First-principles data

With DFT (PBEsol), we obtain for ZrRh8 (space group I4/mmm) a volume of 14.2 Å3/atom.
Calculations on SnS (space group P2_1/m) (+1.5% biaxial strain in the (010) plane) with hybrid DFT (HSE06) yield a volume of 25.4 Å3/atom. In the lab, unstrained SnS (Pnma) shows a volume of 24.54 Å³/atom (diffraction).